DFT results

Within DFT (PBE), Si2CGe (space group P-4m2) (-1% uniaxial strain along [110]) is found to have an E(ε) − E(0) of 0.846 meV atom⁻¹ and a σ (uniaxial, tension positive) of -1.626 GPa.
CdFeSe2 (space group Cm) (shear strain of +1.5% between the [001] and [010] directions) was studied in DFT (PBEsol) (remark: doubtful), where its density of electronic states g(E) within roughly 0.4 eV on either side of the Fermi level equals 0.744 states/eV per atom.
Within SevenNet-l3i5 (machine-learned potential), InGaAl2O6 (space group Cm) (-1.5% biaxial strain in the (100) plane) is found to have an E(ε) − E(0) of 4.167 meV atom⁻¹ and a mean in-plane normal stress in the tension-positive convention of -4.021 GPa.
Sc2CS (space group R3m) was studied in PET-MAD-S 1.6 (machine-learned potential) (remark: without LO-TO splitting), where its ω_max(Γ) equals 655 cm-1.
Within DFT (PBEsol), CaPtGa (space group Pnma) (-2% [100] uniaxial strain) is found to have an atomic volume of 19 A^3/atom. When unstrained CaPtGa (Pnma) is measured, the volume is 20.14 Å³/atom (diffraction).
Within MACE-MPA-0 (machine-learned potential), CsVMo2O8 (space group P-3m1) (at 8 GPa) is found to have an atomic volume of 17 A^3/atom. Experiment gives CsVMo2O8 (P-3m1) at ambient pressure a volume of 18.45 Å³/atom (diffraction).
Within r2SCAN meta-GGA, Ga8SnGeO16 (space group P-1) is found to have a calculated band-gap energy of 2.8 eV.
Within HSE06 hybrid DFT, Ti2Si3C5 (space group P3m1) (at 20 GPa) is found to have a calculated band-gap energy of 1.9 eV.
Within r2SCAN meta-GGA, greenockite (CdS) is found to have an atomic volume of 25 A^3/atom. Experimentally, CdS (P63mc) has a volume of 25.12 Å³/atom (diffraction).
NaNdO2 (space group I41/amd) (with the lattice vectors of NaGdO2) was studied in PBEsol+U (remark: doubtful: the cell isn't fully relaxed), where its net magnetic moment μ equals 0.8 μB per atom.
GeCSi6 (space group Cm) (under biaxial strain of -2.4% in the (100) plane) was studied in r2SCAN meta-GGA, where its length of lattice vector a equals 13.00 Å, its unit-cell edge length b equals 3.574 Å, its unit-cell parameter c equals 6.032 Å, its density equals 3.014 g cm⁻³, its average nearest-neighbor distance ⟨dNN⟩ equals 2.122 Å and its shortest Si nearest-neighbour distance equals 1.919 Å.
Ba2AlNbO6 (space group Fm-3m) was studied in r2SCAN+rVV10, where its incompressibility equals 180 GPa.
wurtzite GaP (space group P63mc) was studied in RPBE, where its atomic volume equals 22 A^3/atom. As measured, GaP (F-43m) has a volume of 20.24 Å³/atom (diffraction).
GdPtSn2 (space group P4/mmm) was studied in DFT (PBEsol), where its density equals 11.41 g cm⁻³, its average nearest-neighbor distance ⟨dNN⟩ equals 3.112 Å, its length of lattice vector a equals 4.434 Å, its unit-cell parameter c equals 4.367 Å and its average distance from the Gd site to its 12 nearest neighbors equals 3.119 Å.
Within DFT (PBE), MnBi2Se2Te2 (space group R3m) (under biaxial strain of +1% in the (0001) plane) is found to have a net magnetic moment μ of 0.7 μB per atom.
Within DFT (PBE), SnGe3Si8 (space group P3m1) is found to have an E_form of 0.1 eV atom⁻¹.